Benchmark for Na2Ni(C5O5)2·6H2O (P-1)

Volume
- calculated, r2SCAN+U+rVV10: 9.82 Å³/atom
- lab: 10.29 Å³/atom (295 K, diffraction)